DFT results

## Sr2HfH8 [C2/m]
PBEsol results
volume: 11.8 Å³/atom

## La3SnN2 [I4/mmm]
PBEsol results
volume: 23.8 Å³/atom

## UO2Br [Cmcm], +0.8% uniaxial strain along [100]
HSE06+D3(BJ) results
volume: 20.1 Å³/atom
experiment: unstrained UO2Br (Cmcm): volume = 20.63 Å³/atom (diffraction)

## FePt4Zn [P4/mmm]
LDA results
volume: 13.8 Å³/atom

## B2 IrAl [Pm-3m]
PBEsol results
volume: 13.4 Å³/atom

## LaYAl2O6 [Imm2], at 6 GPa
LAK results
volume: 10.5 Å³/atom

## SnTe (stannous telluride) [Pm-3m]
PBEsol results
volume: 27.6 Å³/atom
experiment: SnTe (Fm-3m): volume = 31.11 Å³/atom (diffraction)

## Ru2CoNiAl4 [P4mm]
r2SCAN results
volume: 12.5 Å³/atom

## NbS (niobium(II) sulfide) [P-6m2], +0.75% biaxial strain in the (0001) plane
PET-OMat-S (machine-learned potential) results
volume: 16.0 Å³/atom
experiment: unstrained NbS (P-6m2): volume = 15.55 Å³/atom (diffraction)

## ZrMo2O8 (zirconium(IV) molybdate) [P-3m1], at 1.5 GPa
r2SCAN+rVV10 results
volume: 13.4 Å³/atom
experiment: ZrMo2O8 (C2/c) at ambient pressure: volume = 13.00 Å³/atom (diffraction)

## CoTl2 [Fddd]
PBEsol results
volume: 19.2 Å³/atom

## AgInTe2 (silver indium ditelluride) [I-42d], at 4 GPa
r2SCAN results
volume: 31.5 Å³/atom
experiment: AgInTe2 (I-42d) at ambient pressure: volume = 33.02 Å³/atom (diffraction)